DFT results

| crystal | space group | method | result | measured |
|---|---|---|---|---|
| RbLaO₂ | R3̄m | r2SCAN+rVV10 | volume per atom 19.5 Å3/atom | volume 19.82 Å³/atom (diffraction) |
| Cr₃OsO₈ | C2/m | DFT (r2SCAN) | magnetic moment 0.00 Bohr magnetons per atom | - |
| KMnBr₃ | Pnma | DFT (r2SCAN) | magnetic moment 0.00 Bohr magnetons per atom | - |
| Ti₇Ru₂B₂ | Cmmm | DFT (r2SCAN) | energy above the lowest-energy combination of other phases 33 meV per atom | - |